DFT results

CeSi (Pnma) was studied in MACE-MPA-0 (a learned potential that was trained on PBE), at its own relaxed structure and not DFT's, where its volume equals 23.0 Å³/atom. When it is measured, the volume is 24.42 Å³/atom (diffraction). Within MS2, Be₄H₂O₉Si₂ (Cmc2₁) is found to have a formation energy of -2.52 eV/atom. Li2In2GeS6 (Cc) was studied in PBE+D3, where its volume equals 22.0 Å³/atom. In the lab, Li2In2GeS6 (Cc) shows a volume of 22.29 Å³/atom (296 K, diffraction). Within r²SCAN+D4, zircon GdO₄V is found to have an isotropic shear modulus of 48.9 GPa, an isotropic Young's modulus of 131 GPa, an isotropic Poisson's ratio of 0.341, an elastic constant C11 of 248 GPa, an elastic constant C12 of 46.8 GPa and an elastic constant C13 of 86.6 GPa.